Task: estimate the HSE06+D3 result for TlCrS2 (space group R3m).
Answer: volume 20.1 Å³ per atom
Measurements on it find a volume of 19.80 Å³/atom (diffraction).

Q: What does hybrid DFT (HSE06) give for AuSi$_2$P$_3$ (space group #9)?
A: The calculated band gap is 0.66 eV.

Task: estimate the DFT (r2SCAN) result for Li$_3$SbS$_4$ (space group #31).
Answer: energy of formation -0.99 eV per atom

Q: What does DFT (r2SCAN) give for UB$_2$N (space group #166)?
A: The energy of formation is -0.82 eV per atom.

Task: estimate the the RPA on the volume (on PBEsol's orbitals) result for Li$_8$ZrO$_6$ (space group #148).
Answer: volume by the RPA 8.93 Å³ per atom

Task: estimate the r2SCAN linear response result for Fe$_8$As (space group #148) (transition: Curie).
Answer: Curie-Weiss temperature by linear response 2150 K, magnon bandwidth by linear response 915 meV and spin-wave stiffness by linear response 376 meV Å²

Q: What does DFT (r2SCAN) give for Ba$_2$CdTl$_3$ (space group #156)?
A: The density is 8.03 g/cm³, the energy above competing phases is 12 meV/atom, the cohesive energy is 2.37 eV/atom and the states at Fermi level is 0.75 per eV per atom.

Q: What does hybrid DFT (HSE06) give for Ir$_2$Bi$_7$I$_3$ (space group #8)?
A: The calculated band gap is 0.53 eV.

Q: What does DFT (r2SCAN) give for Y4FeGa12 (space group Im-3m)?
A: The volume is 18.4 Å³ per atom.
Measurements on it find a volume of 18.48 Å³/atom (298 K, diffraction).

Q: What does DFT-PBE give for NiO$_2$ (space group #58)?
A: The net moment is 0.00 μB per atom.

Task: estimate the DFT (r2SCAN) result for Sr2InTaO6 (space group C2).
Answer: energy of formation -2.94 eV per atom

Task: estimate the DFT (r2SCAN) result for Ag$_5$AsO$_4$ (space group #82).
Answer: net moment 0.00 μB per atom

Q: What does hybrid DFT (HSE06) give for MgTe (space group Fm-3m)?
A: The calculated least direct gap is 3.04 eV.
When MgTe (F-43m) is measured, the band gap is 3.5 eV (quoted in the Experimental column of Table 1).

Q: What does DFT (r2SCAN) give for ScMoRe (space group Imma)?
A: The volume is 17.6 Å³ per atom.

Task: estimate the DFT (r2SCAN) result for K$_2$CuAlSb$_2$ (space group #72).
Answer: net moment 0.00 μB per atom

Q: What does r2SCAN+rVV10 give for CsPb$_2$InO$_6$ (space group #12)?
A: The density is 6.20 g/cm³, the energy above competing phases is 28 meV/atom and the cohesive energy is 4.03 eV/atom.